CuAgIn2Se2Te2 in No. 1 / MACE-MPA-0 (machine-learned potential) / volume: 30.1 Å³ per atom
SrPbSn2O6 in No. 44 / r2SCAN / volume: 13.5 Å³ per atom
Li2H4O2BrI in No. 25 / SevenNet-0+D3(BJ) (machine-learned potential) / volume: 13.5 Å³ per atom
HfIr2Ga in No. 139, under biaxial strain of -2.4% in the (001) plane / PBEsol / volume: 15.1 Å³ per atom
SnGe6C in No. 160 / LDA / volume: 20.1 Å³ per atom
Hf2MoAu in No. 123 / vdW-DF3-opt2 / volume: 18.4 Å³ per atom
rhombohedral LaGaO3, under biaxial strain of +2.4% in the (0001) plane / PBEsol / volume: 12.1 Å³ per atom [lab value: unstrained LaGaO3 (R-3c): volume 11.91 Å³/atom (diffraction)]
CaAuPtGe2 in No. 119 / r2SCAN / volume: 19.7 Å³ per atom
Si4C3Ge in Pmm2 / r2SCAN+SOC / volume: 12.3 Å³ per atom
InSn in P-1 / LDA / volume: 25.4 Å³ per atom
ordered In0.6Al0.4As in No. 160, at a pressure of 1 GPa / LDA / volume: 25.1 Å³ per atom
ordered AlAs0.5Sb0.5 in No. 21 / r2SCAN / volume: 26.0 Å³ per atom